First-principles data

compound & symmetry & case & functional & remark & result & experiment \\
\hline
TaVP2O10 & P4mm & at 2 GPa & PET-OMat-S (machine-learned potential) & - & volume 11.8 Å³/atom & - \\
orthorhombic KCNS & - & - & DFT-LDA & - & calculated smallest direct gap 3.883 eV & - \\
UCo₂Ni₂Sn & Imm2, #44 & +1.2% biaxial strain in the (100) plane & GGA-PBEsol & - & energy relative to the unstrained cell 2.999 meV/atom; mean in-plane stress, positive in tension 2.909 GPa & - \\
Al2SbAs & P-6m2 & - & BEEF-vdW & - & energy of formation -0.04 eV/atom & - \\
MgTaCu₄ & F-43m, #216 & - & r2SCAN meta-GGA & - & energy of formation 0.10 eV/atom & - \\
Ru₂CoSi & F-43m, #216 & - & optPBE-vdW & - & net moment 0.63 μB/atom & - \\
Ba₅Mn₅O₁₃ & P4/m, #83 & - & PET-OMat-S (machine-learned potential) & - & lowest optical phonon at the zone centre (negative if imaginary) 81.24 cm⁻¹ & - \\
Cu₂GeSe₃ & Cc, #9 & -1% uniaxial strain along [100] & HSE06 hybrid DFT & - & calculated smallest direct gap 0.460 eV & unstrained Cu2GeSe3 (Cc): band gap = 0.81 eV (300 K, optical absorption edge) \\
Nb2GaSn3 & Fdd2 & - & r2SCAN meta-GGA & - & energy of formation -0.08 eV/atom & - \\
CsTmO2 & R-3m & - & GGA-PBEsol & - & net moment 0.50 μB/atom & - \\
C₁₆H₂₀S₂ & P-1, #2 & at 1 GPa & r2SCAN+D3(BJ) & without LO-TO splitting & top optical phonon 3212 cm-1 & - \\
L12 Fe₃Ga & - & - & WC & - & net moment 1.69 μB/atom & - \\
MnFeCoNi & I-4m2, #119 & at 12 GPa & MEAM (force field) & - & volume 10.9 Å³/atom & - \\
MgPd₃Cu₂ & P-3m1, #164 & - & PET-OMAD-S (machine-learned potential) & - & bulk modulus 144 GPa & - \\
Mg₂YSbO₆ & R3, #146 & +3.6% shear strain between [0001] and [1-100] & HSEsol & - & calculated smallest direct gap 5.435 eV & - \\
Pb₄Sn₃S₆Se & Cm, #8 & at 4 GPa & SevenNet-0 (machine-learned potential) & - & volume 24.8 Å³/atom & - \\
C₄O₂Se₄ & P2₁/c, #14 & - & DFT-LDA & doubtful: it includes the strain energy of another functional's geometry & energy of formation 0.06 eV/atom & - \\
BaRhO₆Cl & P312, #149 & - & r2SCAN meta-GGA & doubtful: two programs disagree under PBEsol & density 5.011 g/cm³; mean distance to the nearest neighbour 1.881 Å; lattice constant a 4.971 Å; mean distance from the Cl site to its 6 nearest neighbours 1.759 Å & - \\
NdGaO₃ & Pnma, #62 & +1% biaxial strain in the (001) plane & GGA-PBEsol & - & largest spin moment on one atom 2.831 μB; energy relative to the unstrained cell 1.612 meV/atom; mean in-plane stress, positive in tension 2.512 GPa & NdGaO3 (Pnma): ordered moment = 1.1 μB (for Nd, roughly, below about 1 K, by neutron diffraction, on a powder) \\
rhombohedral LaGaO₃ & R-3c, #167 & - & HSE06 hybrid DFT & - & calculated band gap 5.47 eV & LaGaO3 (Pnma): band gap = 4.4 eV \\
RuCuAl₂ & P4/mmm, #123 & - & GGA-PBEsol & - & bulk modulus 171 GPa & - \\
CsMg₄SbAs₂ & P4/mmm, #123 & - & mBEEF & - & energy of formation -0.69 eV/atom & - \\
IrRuNiSi₃ & Pm, #6 & - & MACE-MPA-0 (machine-learned potential) & - & energy of formation -0.50 eV/atom & - \\
ScCoAlGa & Cmc2₁, #36 & - & AM05+U+SOC & - & density of states within about 0.2 eV of the Fermi level 0.702 states/eV per atom & - \\
ordered Cd₀.₇₅Hg₀.₂₅S₀.₂₅Se₀.₇₅ & P3m1, #156 & - & r2SCAN meta-GGA & - & energy of formation -0.61 eV/atom & - \\
HgAsP & C2 & -3.6% uniaxial strain along [010] & HSEsol & - & density of states within about 0.2 eV of the Fermi level 0.164 states/eV per atom & - \\
InP₃N₄ & Cm, #8 & - & SevenNet-0 (machine-learned potential) & doubtful: it relaxed to a cell whose proportions differ from the given one's by over 8% & lowest optical phonon at the zone centre (negative if imaginary) 58.09 cm⁻¹ & - \\
SnCo₂SeS₂ & C2/m, #12 & - & GGA-PBEsol & - & density of states within about 0.4 eV of the Fermi level 0.588 states/eV per atom; shear modulus (Hill average) 44.09 GPa; Young's modulus (Hill average) 112.9 GPa; Poisson's ratio (Hill average) 0.280; longitudinal speed of sound in a polycrystal 4.728 km/s; transverse speed of sound in a polycrystal 2.612 km/s & - \\
Gd2CuO4 & I4/mmm & at 2 GPa & HSE06 hybrid DFT & doubtful: a missing or small moment may come from starting with too little spin, or none & net moment 1.99 μB/atom & - \\
Pd₂BiTe₃ & P-3m1, #164 & - & GGA-PBEsol & - & energy of formation -0.34 eV/atom & - \\
Hf₃S₂SeTe₃ & R3, #146 & - & r2SCAN meta-GGA & - & reflectance at 589 nm 47.06 %; refractive index at 589 nm 2.230; extinction coefficient at 589 nm 2.533; refractive index at 193 nm 1.752; extinction coefficient at 193 nm 1.989 & - \\
Pt₃Co₄Ni & Pm, #6 & - & MACE-MPA-0 (machine-learned potential) & - & volume 13.0 Å³/atom & - \\